Computed values

When AgFeSnSe$_4$ in Imma is calculated with MVS, the net magnetic moment is 0.45 μB per atom. We ran r²SCAN on BaCoGa$_6$ in P4/mmm (at 15 gigapascals) and found that its density of states within about 0.2 eV of the Fermi level is 0.400 states/eV per atom. We ran HSE06 on Fe$_2$CrCSn in P4/mmm (-1% (001) biaxial strain) and found that its calculated band gap is 0.00 eV. When WRu2Ni in P4/mmm is calculated with RPA@r2SCAN, the formation energy is 0.00 eV per atom. When Mo$_2$RhNi$_8$ in C2/m is calculated with PBEsol, the volume is 11.5 Å³ per atom. As measured, LiAlO2 (phase not stated) has a density of 2.55 g/cm³. When LiAlO2 in P63/mmc is calculated with HSE06, the density is 2.831 g/cm³, the mean distance to the nearest neighbour is 1.791 Å, the lattice constant a is 2.862 Å, the lattice constant c is 10.90 Å and the mean distance from the Li site to its 2 nearest neighbours is 1.747 Å. Experimentally, EuPtGe3 (I4mm) has a = 4.463, c = 10.062 Å (293 K, Guinier powder XRD). We ran PBEsol on EuPtGe$_3$ in I4mm and found that its lattice constant a is 4.439 Å, its lattice constant c is 9.951 Å, its density is 9.571 g/cm³, its mean distance to the nearest neighbour is 2.610 Å, its shortest distance from Eu to its first shell of neighbours is 3.257 Å and its longest distance from Eu to its first shell of neighbours is 3.480 Å. We ran r²SCAN on AlGa3S4Cl4 in Cm and found that its hole mass (harmonic mean over directions) is 1.902 m_e. We ran HSE06 on Sc5Pt4Sn in P4/mmm and found that its calculated band gap is 0.00 eV. As measured, C5H8F4N2O (C2/c) has a volume of 9.04 Å³/atom (93 K, diffraction). When C$_5$H$_8$F$_4$N$_2$O in C2/c is calculated with r2SCAN+rVV10, the volume is 8.4 Å³ per atom. When CsHS in P21/m (on the lattice of CsHSe) is calculated with r²SCAN, the hole mass (harmonic mean over directions) is 1.418 m_e. When RbYS2 in R-3m (+3.6% shear strain between [11-20] and [0001]) is calculated with PBEsol (remark: without LO-TO splitting), the highest zone-center phonon frequency is 270 cm⁻¹. When MoCu$_3$ in P6$_3$/mmc is calculated with MACE-MPA-0 (machine-learned potential), the formation energy is 0.34 eV per atom. When TaNbC$_2$ in P2/m (P4/mmm-type ordering) is calculated with SCAN (remark: doubtful: it includes the strain energy of another functional's geometry), the energy relative to the P2/m order is 5.776 meV/atom. We ran PBEsol on CeIr$_3$B in Pm-3m (-0.8% (001) biaxial strain) and found that its density is 16.21 g/cm³, its mean distance to the nearest neighbour is 2.274 Å, its shortest distance from B to its first shell of neighbours is 2.094 Å, its longest distance from B to its first shell of neighbours is 2.125 Å and its strain normal to the (001) plane is 0.703 %. When WMoGeSi$_3$ in P4mm ((001) in-plane biaxial strain of +2.25%, no out-of-plane cell relaxation) is calculated with PET-MAD-S 1.6 (machine-learned potential), the energy relative to the unstrained cell is 18.84 meV/atom and the mean in-plane stress, positive in tension is 9.431 GPa. When Cd$_2$Hg$_3$ZnTe$_6$ in Cm (at 4 gigapascals) is calculated with HSE06, the calculated smallest direct gap is 0.914 eV. We ran HSE06 on Ti$_2$ZrO$_6$ in P-3m1 and found that its calculated band gap is 3.03 eV. We ran PBE0 on CuSiO$_3$ in Pmma (-2.4% (001) biaxial strain) (remark: not the ground state) and found that its net magnetic moment is 0.20 μB per atom. We ran PBEsol on V$_3$Nb in Cmcm and found that its calculated band gap is 0.00 eV. We ran HSE06 on Sc2Fe2Al in Immm and found that its density of states within about 0.2 eV of the Fermi level is 0.511 states/eV per atom, its spin polarisation near the Fermi level is -13.85 % and its largest spin moment on one atom is 2.801 μB. We ran PBEsol+SOC on FeNi$_2$Pd$_2$Cu$_3$ in P4mm and found that its density of states within about 0.2 eV of the Fermi level is 0.483 states/eV per atom, its largest spin moment on one atom is 2.979 μB and its largest orbital moment on one atom, in size is 0.061 μB. When Zr$_3$Se in Cmcm is calculated with HISS, the volume is 20.6 Å³ per atom. When Cs2Li4UO6 in P-3m1 is calculated with HSE06, the lattice constant a is 6.174 Å, the lattice constant c is 5.802 Å, the density is 5.441 g/cm³ and the mean distance to the nearest neighbour is 2.231 Å. We ran SCAN+rVV10 on SnO in Pca21 (+3% uniaxial strain along [100], other dimensions held) and found that its hole mass (harmonic mean over directions) is 0.852 m_e, its median energy of the optical transitions is 4.526 eV, its energy relative to the unstrained cell is 1.778 meV/atom and its uniaxial stress, positive in tension is 1.454 GPa. When NbRu2Co in Pmm2 is calculated with SevenNet-l3i5 (machine-learned potential), the shear modulus (Hill average) is 38.11 GPa, the Young's modulus (Hill average) is 108.6 GPa, the Poisson's ratio (Hill average) is 0.425, the longitudinal speed of sound in a polycrystal is 5.301 km/s, the transverse speed of sound in a polycrystal is 1.911 km/s and the elastic Debye temperature is 267.6 K. When ferroelectric LiTaO$_3$ (+1.12% [0001]/[11-20] shear strain) is calculated with r²SCAN, the energy relative to the unstrained cell is 0.344 meV/atom and the shear stress is 1.122 GPa. We ran rev-vdW-DF2 on Pt$_5$S$_3$Se$_6$Te in P3m1 (+2.25% (0001) biaxial strain) and found that its density of states within about 0.4 eV of the Fermi level is 0.295 states/eV per atom, its energy relative to the unstrained cell is 10.81 meV/atom and its mean in-plane stress, positive in tension is 3.859 GPa. As measured, unstrained GaSe (R3m) has a band gap of 2.1 eV (Photoluminescence). When γ-GaSe in R3m (+0.8% uniaxial strain along [1-100]) is calculated with LDA, the calculated smallest direct gap is 0.634 eV. We ran SevenNet-l3i5 (machine-learned potential) on NiIr$_2$Se$_4$ in C2/m and found that its formation energy is -0.19 eV per atom. We ran WC on Hg7Se6Te in R3m (remark: doubtful: it includes the strain energy of another functional's geometry) and found that its formation energy is -0.23 eV per atom. When VRu$_3$ in I4/mmm is calculated with MACE-MPA-0 (machine-learned potential), the volume is 13.8 Å³ per atom.